DFT results

| compound | symmetry | case | lab value | functional | remark | result |
|---|---|---|---|---|---|---|
| Ba2CaSi6 | P-3m1 | - | - | PBE+D3 | doubtful: it includes the strain energy of another functional's geometry | energy of formation -0.39 eV per atom |
| Sn | P63/mmc | - | Sn (I41/amd): volume 27.05 Å³/atom (diffraction) | TPSS | - | volume 36.1 Å³ per atom |
| HgAlInO2Se2 | C2 | - | - | PBE+D4 | doubtful | hole mass (harmonic mean over directions) 0.834 m_e |
| rhombohedral Mg4Zn3O7 | R-3m, rhombohedral | -1.5% uniaxial strain parallel to [1-100] | - | rigid-ion Morse (force field) | - | volume 9.3 Å³ per atom |
| orthorhombic Co4Ni3Cu | Pmmm, orthorhombic | - | - | SevenNet-l3i5 (machine-learned potential) | - | volume 11.0 Å³ per atom |
| monoclinic La4Y2O9 | C2/m, monoclinic | -1.5% (100) biaxial strain | - | GGA-PBEsol | - | mean electron mass 1.19 electron masses |
| cubic potassium bismuthide | - | - | K3Bi (P63/mmc): volume 45.17 Å³/atom (diffraction) | GGA-PBEsol | - | volume 39.1 Å³ per atom |
| trigonal InGaSb2 | P3m1, trigonal | - | - | GGA-PBE | - | lowest optical phonon at the zone centre (negative if imaginary) 58.77 cm⁻¹ |